Within HSE06@PBE, a neutral vacancy on the Te sublattice (site 2 of 3) in Mo2STe3 (space group P3m1) (24-site supercell) is found to have a theoretical largest energy gap near the Fermi level of 0.663 eV and a theoretical E_LUMO − E_HOMO of 0.663 eV. Within rVV10, WMo3Te8 (space group Pmm2) is found to have a theoretical largest energy gap near the Fermi level of 0.709 eV and a theoretical E_LUMO − E_HOMO of 0.709 eV. Measurements on Rb2TeCl6 (Fm-3m) find an optical gap of 2.38 eV (300 K, diffuse reflectance). Within DFT (PBE), vacancy-ordered double perovskite rubidium hexachlorotellurate is found to have a theoretical largest energy gap near the Fermi level of 2.621 eV and a theoretical E_LUMO − E_HOMO of 2.621 eV. Measurements on undoped PbSe (Fm-3m) find a band gap of 0.27 eV (approximate). Within revPBE, a neutral vacancy on the Pb sublattice in B1 lead selenide (32-site supercell) is found to have a theoretical largest energy gap near the Fermi level of 0.468 eV and a theoretical E_LUMO − E_HOMO of 0.000 eV. Within PBE0+D3(BJ), Y at the Ca position in cesium calcium chloride (space group Cmmm) (-1.5% biaxial strain in the (110) plane (indexed on the ordered cell), 16.7% Y doping) is found to have a theoretical largest energy gap near the Fermi level of 5.890 eV, a theoretical E_LUMO − E_HOMO of 1.397 eV, a net spin magnetic moment per cell of 1 μB and a largest single-site spin moment (m_max) of 0.404 μB. Within HSE06@PBE, a neutral Hg-on-Zn antisite (site 1 of 3) in MgHgZn3S5 (space group Cm) (30-atom cell) is found to have a theoretical largest energy gap near the Fermi level of 1.941 eV and a theoretical E_LUMO − E_HOMO of 1.941 eV. A two-dimensional (2D) nanosheet of HfSSe was studied in DFT (PBE), where its theoretical largest energy gap near the Fermi level equals 0.834 eV and its theoretical E_LUMO − E_HOMO equals 0.834 eV. Measurements on WMoS4 (alloy, P63/mmc) find a band gap of 1.4 eV (photoluminescence at ambient conditions). WMoS4 (space group P-6m2) was studied in B3LYP (remark: doubtful: the step to a band edge, which was taken from another method's bands, may not hold here), where its theoretical largest energy gap near the Fermi level equals 1.865 eV and its theoretical E_LUMO − E_HOMO equals 1.865 eV. When undoped SiO2 (phase not stated) is measured, the band gap is 9.0 eV (300 K). Within PBE+D3, Al at the Si position (site 3 of 3) in silica (space group C2) (on 1 of 8 sublattice sites) is found to have a theoretical largest energy gap near the Fermi level of 5.455 eV and a theoretical E_LUMO − E_HOMO of 0.000 eV. In the lab, undoped SbSeI (Pnma) shows a band gap of 1.7 eV. Within r2SCAN meta-GGA, Pb at the Sb position in antimony selenoiodide (space group Pnma) (with 25% lead) is found to have a theoretical largest energy gap near the Fermi level of 1.458 eV and a theoretical E_LUMO − E_HOMO of 0.000 eV. Within HSE06@PBE, MgAl2S2Se2 (space group I41md) is found to have a theoretical largest energy gap near the Fermi level of 2.618 eV and a theoretical E_LUMO − E_HOMO of 2.618 eV. Within revPBE, a neutral interstitial H atom in Ga3Al3As5Sb (space group P1) (24-site supercell) is found to have a theoretical largest energy gap near the Fermi level of 0.534 eV and a theoretical E_LUMO − E_HOMO of 0.000 eV. In the lab, undoped CsCl (Pm-3m) shows a band gap of 8.3 eV. A neutral vacancy on the Cs sublattice in α-cesium chloride (space group Pm-3m) (32-site supercell) was studied in r2SCAN meta-GGA, where its theoretical largest energy gap near the Fermi level equals 6.018 eV and its theoretical E_LUMO − E_HOMO equals 0.000 eV. Within mBJ, Zn at the Al position (next to 1 As, 1 P and 2 Sb) in Al5GaP2As3Sb (space group Cm) (with 10% zinc) (remark: doubtful) is found to have a theoretical largest energy gap near the Fermi level of 1.138 eV. Within HSE06+D3(BJ), a sheet of BiSbSe2Te is found to have a theoretical largest energy gap near the Fermi level of 1.243 eV and a theoretical E_LUMO − E_HOMO of 1.243 eV. In experiments on WMoS2Se2 (alloy, P63/mmc), the optical gap is 1.74 eV (nanostructure, UV-Vis absorbance). Within mBJ, WMoS2Se2 (space group P-6m2) is found to have a theoretical largest energy gap near the Fermi level of 1.017 eV and a theoretical E_LUMO − E_HOMO of 1.017 eV.